First-principles data

We ran DFT (PBEsol) on a (100) film of VO2 (about 11 Å thick, with Se for the outermost O) and found that its net moment is 0.3 μB per atom. When ZnHgMgTe3(100) surface (space group Imm2) (thickness t = 4.5 Å) is calculated with DFT (PBEsol), the surface energy is 0.2 J/m². When I incorporated on the S sublattice in TaMoS2Se2 (space group P-6m2) (1 in every 8 substituted) is calculated with PET-OMat-S (machine-learned potential) (remark: doubtful: it includes the strain energy of another functional's geometry), the substitution energy is 0.6 eV. When Mo2W5(110) surface (space group C2/m) (thickness t = 8.6 Å) is calculated with DFT (PBEsol), the surface energy is 3.7 J/m². We ran r2SCAN meta-GGA on CoSc3C4(100) surface (space group Immm) (thickness t = 3.4 Å) and found that its work function is 3.3 eV. When NaI (Fm-3m) is measured, the ionisation energy is 7.26 eV (photoelectric threshold). When NaCl-type NaI(110) surface (thickness t = 11.3 Å) is calculated with DFT (PBE), the ionization potential is 5.6 eV. We ran RPBE on In substituting for Pd in Ir2Pd (space group I4/mmm) (under -0.8% of biaxial strain in the (001) plane, 20% In) and found that its density of states within about 0.4 eV of the Fermi level is 1.084 states/eV per atom. We ran RPBE on GaIn2AsSb2(010) surface (space group Imm2) (thickness t = 20.2 Å) and found that its surface energy is 0.3 J/m². When GaIn2P3 (space group Imm2) is calculated with HSE06@PBE, the calculated smallest direct gap is 1.546 eV. We ran DFT-LDA on a sheet of ZrPtP2F2 (space group Pm) (1 layer) (remark: doubtful) and found that its work function is 5.0 eV. When CaKCO3F(11-20) surface (space group P-6m2) (thickness t = 10.3 Å) is calculated with DFT-LDA, the electron affinity is 2.1 eV. When ordered Zr0.5Ti0.5Te2 (space group P2/m) is calculated with MACE-MPA-0 (machine-learned potential) (remark: doubtful: it includes the strain energy of another functional's geometry), the energy of formation is -0.8 eV per atom. When PtIrGeSi (space group Pmn2_1) is calculated with DFT (PBEsol), the density of states within about 0.2 eV of the Fermi level is 0.143 states/eV per atom. We ran rVV10 on a 2D sheet of ordered Sn0.25Ge0.75I2 (space group R-3m) (layer count 2) and found that its cleavage energy is 0.3 J/m². In experiments on SrTiO3 (cubic perovskite, Pm-3m), the ionisation energy is 7.5 eV ((001) face, photoelectron spectroscopy). We ran DFT-LDA on the (100) surface of tetragonal SrTiO3 (space group I4/mcm) (5.4 Å film) and found that its ionization potential is 5.8 eV. When GeBi2S2Te2 (space group R3m) is calculated with rVV10, the bulk modulus is 34 GPa. When GaRhNb2 (space group Pmmm) is calculated with WC, the density of states within about 0.2 eV of the Fermi level is 0.604 states/eV per atom. As measured, Ba2ZnO3 (C2/c) has a volume of 17.36 Å³/atom (diffraction). We ran DFT (PBEsol) on Ba2ZnO3 (space group C2/c) and found that its volume is 17 Å³ per atom. We ran DFT (PBEsol) on Mo incorporated on the Ti sublattice (site 1 of 2) in TiHfSi3Ge (space group Cm) (1 in every 4 substituted) and found that its substitution energy is 1.6 eV. We ran WC on a sheet of 1T-HfSe2 (space group P-3m1) (2 layers) and found that its ionization potential is 5.6 eV. When Ga3Te2S (space group C2/m) is calculated with PBE+D3(BJ), the calculated band gap is 0.8 eV. When undoped AlAgTe2 (chalcopyrite, I-42d) is measured, the band gap is 2.2 eV. When In incorporated on the Al sublattice in chalcopyrite AlAgTe2 (1 in every 10 substituted) is calculated with PBE0, the calculated widest gap near the Fermi level is 2.639 eV and the calculated gap between filled and empty levels is 2.639 eV. When ordered Sc0.6In0.4N (space group C2/m) is calculated with DFT (PBE), the lattice constant a is 10.28 Å, the lattice constant b is 4.592 Å, the lattice constant c is 7.244 Å, the density is 5.953 g/cm³, the mean distance to the nearest neighbour is 2.248 Å and the β of the conventional cell is 134.8 °. We ran DFT (PBE) on ScInCu2O4 (space group P-3m1) and found that its energy of formation is -1.8 eV per atom. We ran DFT (PBE) on HfAl2PbO6(11-20) surface (space group P-3m1) (thickness t = 5.2 Å) and found that its ionization potential is 4.8 eV. When NiCoFe2B2(110) surface (space group Fmm2) (thickness t = 5.3 Å) is calculated with DFT (PBE), the density of states within about 0.2 eV of the Fermi level is 0.774 states/eV per atom, the spin polarisation near the Fermi level is -46.65 % and the largest spin moment on one atom is 2.841 μB. We ran PET-OMat-S (machine-learned potential) on Al4CuAu(100) surface (space group I422) (thickness t = 12.3 Å) and found that its surface energy is 1.0 J/m². We ran HSE06 hybrid DFT on Cd incorporated on the Ga sublattice in zinc-blende GaSb (space group F-43m) (12.5% Cd doping) (remark: doubtful) and found that its net spin moment of the cell is 0.250 μB and its largest spin moment on one atom is 0.028 μB. We ran DFT (PBEsol) on AgLiNa3Cl3Br2(100) surface (space group Imm2) (thickness t = 6.0 Å) and found that its electron affinity is 3.6 eV. We ran DFT (PBEsol) on paracostibite CoSbS(001) surface (thickness t = 11.5 Å) and found that its surface energy is 0.9 J/m². When the (100) surface of BaAl4 (space group I4/mmm) (9.0 Å film) is calculated with WC, the density of states within about 0.2 eV of the Fermi level is 0.478 states/eV per atom. We ran DFT-LDA on AlGaScN3(110) surface (space group I4mm) (thickness t = 8.6 Å) and found that its ionization potential is 4.5 eV.